DFT results

compound	space group	system	measured	method	calculated electronic band gap [eV]
TiSn3S6Te2	P3m1	-4.5% uniaxial strain along [11-20], other dimensions held	-	HSE06+D3(BJ)	0.0
Zn5SSe4	I4/mmm	-	ZnS0.2Se0.8 (P63mc): band gap 2.84 eV (nanostructure, UV-vis absorption edge)	HSEsol	0.0
CsNaMg₂P₂	P4mm	-	-	DFT-PBEsol	1.1
Hf₈Fe₃Ni	P422	-	-	hybrid DFT (HSE06)	0.0